DFT results

WC run on monoclinic Al2InSb3 [Cc], (010) surface plane, 20.0 Å film (remark: doubtful: it includes the strain energy of another functional's geometry) finished: specific surface energy = 0.5 J/m^2
HSE06 run on AlPdY4Zn2, slab model of the (10-10) surface, about 7 Å thick ({211} on the underlying cubic axes), with In for the outermost Al finished: electron work function = 3.3 eV
PBEsol run on TaMoSi [Ima2] finished: density of states N(E) averaged over approximately E_F ± 0.2 eV = 0.782 states/eV per atom, modulus of rigidity (Hill average) = 118.3 GPa, Young's modulus (Voigt–Reuss–Hill average) = 304.8 GPa, polycrystalline Poisson's ratio ν (Hill average) = 0.288, isotropic aggregate V_P = 5.953 km/s, transverse elastic wave velocity in the polycrystal = 3.246 km/s
PET-OMat-S (machine-learned potential) run on Ga4Al2PBi3Sb2 [P1] finished: modulus of rigidity (Hill average) = 25.03 GPa, Young's modulus (Voigt–Reuss–Hill average) = 62.87 GPa, maximum phonon frequency at Γ (simulation cell) = 305.1 cm-1, mixing energy relative to Ga4Al2PSb5 and Ga4Al2PBi5 in the R3 structure = -3.351 meV atom⁻¹, polycrystalline Poisson's ratio ν (Hill average) = 0.256, isotropic aggregate V_P = 3.664 km/s
PBEsol run on orthorhombic GeMgN2, cobalt incorporated on the germanium sublattice, 1 in 8 (remark: doubtful) finished: theoretical largest gap near E_F = 0.558 eV; vs experiment: GeMgN2 (Pna21): band gap = 4.28 eV (film, optical transmittance)
PBEsol run on ZnAl2Se4 [I-42m], Mg substituting for Al, 1 in 10 finished: substitutional energy = 0.7 eV
PBEsol run on Ti5Co6Cu [Immm] finished: density of states N(E) averaged over approximately E_F ± 0.4 eV = 0.917 states/eV per atom, modulus of rigidity (Hill average) = 51.43 GPa, Young's modulus (Voigt–Reuss–Hill average) = 142.1 GPa, polycrystalline Poisson's ratio ν (Hill average) = 0.382, isotropic aggregate V_P = 6.015 km/s, transverse elastic wave velocity in the polycrystal = 2.630 km/s
r2SCAN run on monoclinic Ba2CoO7Si2 [C2/c] finished: maximum spin magnetic moment on a single atom = 2.549 Bohr magnetons
HSE06 run on chalcopyrite BCuSe2 [I-42d] finished: ΔH_f = -0.2 eV atom⁻¹
PBEsol run on rhombohedral Br5CuLi4 [R3m], tellurium incorporated on the bromine sublattice (site 3 of 5), 1 in 15 finished: theoretical largest gap near E_F = 2.029 eV, theoretical energy of the lowest unoccupied state relative to the highest occupied state = 0.000 eV
PET-OMAD-S (machine-learned potential) run on monoclinic GeSe2Sn2Te2 [C2/m] finished: transverse elastic wave velocity in the polycrystal = 1.615 km/s, θ_D from elastic constants = 179.0 K
HSE06+D3(BJ) run on monoclinic AlCuSe2 [C2] finished: average volume per atom = 20 Å3/atom; vs experiment: AlCuSe2 (I-42d): volume = 21.54 Å³/atom (diffraction)